Simulation summary

r²SCAN+SOC predicts that Hf2TaN in Cmmm, no. 65 has a volume per atom of 16.2 Å3/atom.
LDA gives Sc3GaAl2N6 in P-3m1, no. 164 a volume per atom of 9.6 Å3/atom.
OFR2 predicts that SrSbBiO6 in P312, no. 149 (uniaxial strain ε = +3% along [11-20]) has a volume per atom of 15.4 Å3/atom.
rVV10 predicts that CaCuPtSi2 in I-4m2 (+2.4% biaxial strain in the (001) plane) has a volume per atom of 17.8 Å3/atom.
PET-OMat-S (machine-learned potential) predicts that Ga3Al3P2Sb4 in P3m1 (-0.75% uniaxial strain along [11-20]) has a volume per atom of 26.8 Å3/atom.
GGA-PBEsol gives ordered CdS0.75Se0.25 in Cm, no. 8 a volume per atom of 25.5 Å3/atom.
HSE06 gives W2SiP in P4mm, no. 99 a volume per atom of 13.8 Å3/atom.
PET-OMat-S (machine-learned potential) gives Mo2Ru3Ni in P-6m2, no. 187 a volume per atom of 14.0 Å3/atom.
BEEF-vdW predicts that Ga2BiAsO8 in Cmmm, no. 65 has a volume per atom of 11.2 Å3/atom.
In the lab, unstrained LaCuO2 (R-3m) shows a volume of 18.10 Å³/atom (diffraction). rev-vdW-DF2 predicts that delafossite LaCuO2 in R-3m, no. 166 (-1.2% (0001) biaxial strain) has a volume per atom of 18.2 Å3/atom.
r²SCAN predicts that ZrRuCoGa in F-43m, no. 216 has a volume per atom of 14.5 Å3/atom.
GGA-PBEsol predicts that PbCd3TeSSe2 in Cm, no. 8 has a volume per atom of 29.4 Å3/atom.
Experiment gives LaZn (Pm-3m) a volume of 26.37 Å³/atom (diffraction). PET-OMAD-S (machine-learned potential) gives CsCl-type LaZn a volume per atom of 24.9 Å3/atom.
HSE06 gives Sc6SiGe2Se3 in C2/m, no. 12 a volume per atom of 20.8 Å3/atom.
r²SCAN+D3(BJ)-ATM gives Rb2Na2TiSe4 in C222, no. 21 a volume per atom of 33.2 Å3/atom.
HISS predicts that ordered VMo0.75W0.25 in Fmmm, no. 69 has a volume per atom of 14.2 Å3/atom.
HSE06 predicts that TlScF6 in R-3, no. 148 (remark: doubtful: two programs disagree under PBEsol) has a volume per atom of 17.4 Å3/atom.
r²SCAN0+SOC gives Ba2MgS3 in P-3m1, no. 164 a volume per atom of 27.2 Å3/atom.
SevenNet-l3i5 (machine-learned potential) predicts that PdSeO4 in C2/c, no. 15 has a volume per atom of 17.0 Å3/atom.
GGA-PBEsol gives SrPdCuGe2 in I-4m2 a volume per atom of 18.8 Å3/atom.
WC predicts that InBiTa2O8 in P-1 has a volume per atom of 12.7 Å3/atom.
GGA-PBEsol predicts that ordered Cd0.2Zn0.8Te in R3m, no. 160 has a volume per atom of 29.1 Å3/atom.
HSE06 predicts that Ta2Au3 in P4/nmm, no. 129 has a volume per atom of 17.4 Å3/atom.
r²SCAN+SOC predicts that SrScAu2Ga2 in P-3m1, no. 164 has a volume per atom of 21.5 Å3/atom.
AM05 predicts that ZrRu6Si4 in P-6m2, no. 187 has a volume per atom of 13.9 Å3/atom.
r²SCAN+D3(BJ)-ATM gives Ca6S5Se in C2/m, no. 12 (under an applied pressure of 2 GPa) a volume per atom of 22.5 Å3/atom.
GGA-PBEsol gives Ba2Zn3Ga in Pmm2, no. 25 a volume per atom of 27.1 Å3/atom.
GGA-PBEsol predicts that wurtzite BeSe in P63mc, no. 186 has a volume per atom of 16.9 Å3/atom.
r²SCAN predicts that LaNiCuGa in R3m, no. 160 (uniaxial strain ε = -3% along [1-100]) has a volume per atom of 18.7 Å3/atom.
LDA predicts that ordered AlTlS0.5Se1.5 in P3m1, no. 156 (-3% (0001) biaxial strain) has a volume per atom of 21.0 Å3/atom.
GFN1-xTB (tight binding) predicts that InAl2P3 in Pmn21, no. 31 has a volume per atom of 23.0 Å3/atom.
vdW-DF3-opt1 predicts that ordered Cs1.5Rb0.5CuAs0.5P0.5 in Pm, no. 6 has a volume per atom of 31.2 Å3/atom.